InS in R-3m, +4.5% shear strain between [11-20] and [0001] by HSE06+D3 → theoretical electronic band gap 1.74 eV; vs experiment: unstrained InS (β, orthorhombic, Pnnm): band gap 2.07 eV (indirect)
AuGaSe2 in I-42d by HSE06 → theoretical electronic band gap 0.28 eV
Sc4Ru3In in P4/mmm by r2SCAN+rVV10 → theoretical electronic band gap 0.00 eV
RbMgAsCl6 in P312 by HSE06 → theoretical electronic band gap 4.54 eV
Cs3RbTeHI in I4mm by HSE06 → theoretical electronic band gap 2.80 eV
4H-ZnS by DD-r2SCANH → theoretical electronic band gap 3.77 eV; vs experiment: band gap 3.85 eV (4H)
CaAuZn2Si in I4mm, -3.6% uniaxial strain along [100] by HISS → theoretical electronic band gap 0.00 eV
α-V2O5 in Pmmn, +1.5% uniaxial strain along [010] by HSE06 (remark: doubtful: it relaxed to a cell whose proportions differ from the given one's by over 8%) → theoretical electronic band gap 3.75 eV; vs experiment: unstrained V2O5 (Pmmn): band gap 2.24 eV (single crystal, semiconducting state)
ordered Rb0.5K2.5P in P3m1, +1.5% biaxial strain in the (0001) plane by HSE06 → theoretical electronic band gap 0.70 eV
ordered SrS0.25Se0.75 in Pmmm by HSEsol → theoretical electronic band gap 3.04 eV
Na2AsPS4 in P1, +2% uniaxial strain along [001], other dimensions held by r2SCAN0 → theoretical electronic band gap 3.20 eV
ordered Mg0.5Cd0.5S in P3m1, -2% uniaxial strain along [1-100] by RS-DDH → theoretical electronic band gap 3.30 eV
MgGeN2 in I-42d by HSE06@PBE → theoretical electronic band gap 3.89 eV; vs experiment: MgGeN2 (Pna21): band gap 4.28 eV (film, optical transmittance)
InAl2PAs2 in Immm by r2SCAN-L → theoretical electronic band gap 0.00 eV
Ca4PbTe5 in I4/mmm, at 0.5 GPa by LDA → theoretical electronic band gap 1.31 eV
2H-ZnSe, +2% biaxial strain in the (11-20) plane by evGW0@r2SCAN → theoretical electronic band gap 2.55 eV; vs experiment: unstrained ZnSe (wurtzite, P63mc): band gap 2.83 eV (300 K, direct)
Ba3SrGe2S8 in Pm by B3LYP → theoretical electronic band gap 3.90 eV
CuRhS2 in R-3m by r2SCAN+D3(BJ)-ATM+SOC → theoretical electronic band gap 0.88 eV
TiNbMoAl in P4mm, +5.4% shear strain between [001] and [110] by TM → theoretical electronic band gap 0.00 eV
ZrCuAl in P6_3/mmc by r²SCAN → theoretical electronic band gap 0.00 eV
InGaO3 in Pcca, on the lattice of BiGaO3 by WC → theoretical electronic band gap 0.65 eV; vs experiment: unstrained InGaO3 (β-Ga2O3 type, C2/m): band gap 3.3 eV (approximate)
CuAu-ordered Ga0.5Al0.5N in P-4m2 by DD-r2SCANH → theoretical electronic band gap 4.78 eV
TaRh2Al in Fm-3m by PBEsol+DMFT → theoretical electronic band gap 0.00 eV
Ga4AlAs2Sb3 in Imm2 by evGW0@r2SCAN → theoretical electronic band gap 1.03 eV
Te4As3PI4 in P3m1, +2.4% uniaxial strain along [1-100] by ωB97X → theoretical electronic band gap 4.74 eV
ZrIr2Zn in P4/mmm, +0.75% biaxial strain in the (110) plane by HSE06 → theoretical electronic band gap 0.00 eV
Zr5Zn in P-62m, +2.25% shear strain between [1-100] and [11-20] by HISS → theoretical electronic band gap 0.00 eV
Cr3Si-type Mo3Sn, +0.8% biaxial strain in the (110) plane by r²SCAN → theoretical electronic band gap 0.00 eV
Al4GeSb2Te in I-42m by HISS+SOC → theoretical electronic band gap 1.62 eV
MgHfIrTl in F-43m by TM → theoretical electronic band gap 0.73 eV
LaInGe in P3m1 by HSE06 → theoretical electronic band gap 0.00 eV
La2Ag2Al in Immm, on the lattice of Ca2Ag2Al by HISS → theoretical electronic band gap 0.00 eV